[RPBE] 4H-silicon carbide, at 2 GPa: atomic volume = 10.6 Å³ per atom; vs measured: SiC (R3m) at ambient pressure: volume 10.33 Å³/atom (diffraction)
[SevenNet-0 (machine-learned potential)] SrAgOF (P4/nmm): atomic volume = 16.2 Å³ per atom